DFT results

We ran BEEF-vdW on CuAl2 in Pmmm (remark: doubtful: it relaxed to a cell whose proportions differ from the given one's by over 8%) and found that its atomic volume is 14.7 Å³/atom. When CuAl2 (I4/mcm) is measured, the volume is 14.96 Å³/atom (diffraction). When GeAs2Te4 in R-3m (-2.4% [1-100] uniaxial strain) is calculated with rVV10, the atomic volume is 29.0 Å³/atom. We ran r²SCAN+rVV10 on ordered Hf0.5Ti1.5N in Amm2 and found that its atomic volume is 13.0 Å³/atom. We ran BEEF-vdW on ordered CdSn0.5Si0.5As2 in I-42m (+1.2% [100] uniaxial strain) and found that its atomic volume is 27.7 Å³/atom. When AlGa3N3P in R3m ((0001) plane strained biaxially by +1%) is calculated with DFT (PBEsol), the atomic volume is 13.3 Å³/atom. We ran r2SCAN meta-GGA on Ag3PO4 in P-3m1 (+0.5% uniaxial strain along [11-20]) and found that its atomic volume is 13.8 Å³/atom. In the lab, unstrained Ag3PO4 (P-43n) shows a volume of 13.68 Å³/atom (diffraction). We ran PET-OMat-S+D3(BJ) (machine-learned potential) on TiYBr2Cl4 in P1 and found that its atomic volume is 28.0 Å³/atom. When Cd2Zn3S4Se in Imm2 is calculated with DFT (PBEsol), the atomic volume is 21.9 Å³/atom. When TiAu4 in I4/mmm is calculated with DFT (PBEsol), the atomic volume is 17.9 Å³/atom. When NbWSSe3 in P3m1 (+0.8% biaxial strain in the (0001) plane) is calculated with r²SCAN+D3(BJ), the atomic volume is 20.9 Å³/atom. We ran DFT (PBEsol) on Cr2MoSi in Ama2 and found that its atomic volume is 12.3 Å³/atom. We ran HSE06 hybrid DFT on In2PdLaSi in Imm2 and found that its atomic volume is 22.1 Å³/atom. When ordered MgSe0.5Te0.5 in R3m ((0001) plane strained biaxially by -2.4%) is calculated with DFT (PBEsol), the atomic volume is 28.8 Å³/atom. We ran vdW-DF2 on PbAg2Se2 in P-3m1 and found that its atomic volume is 28.1 Å³/atom. We ran HSE06 hybrid DFT on AuIn4Sb5 in I-4 and found that its atomic volume is 33.7 Å³/atom. We ran DFT-LDA on MgCd4Se5 in R3m (+1.2% biaxial strain in the (0001) plane) (remark: doubtful: the cell isn't fully relaxed) and found that its atomic volume is 27.6 Å³/atom.